formula, symmetry, functional, remark, highest zone-center phonon [cm⁻¹], observed
Ga₇P₆As, "R3m, No. 160", PET-MAD-S 1.6 (machine-learned potential), without LO-TO splitting, 383, -
SnZrO₄, "Cmmm, No. 65", MACE-MPA-0 (machine-learned potential), without LO-TO splitting, 711, -
wurtzite AlAs, -, DFT-PBEsol, without LO-TO splitting, 357, "AlAs (zinc blende, F-43m): highest zone-centre phonon = 363 cm⁻¹ (Raman)"
Pb₂Na₅O₆, "P3̄1m, No. 162", SevenNet-0 (machine-learned potential), without LO-TO splitting, 451, -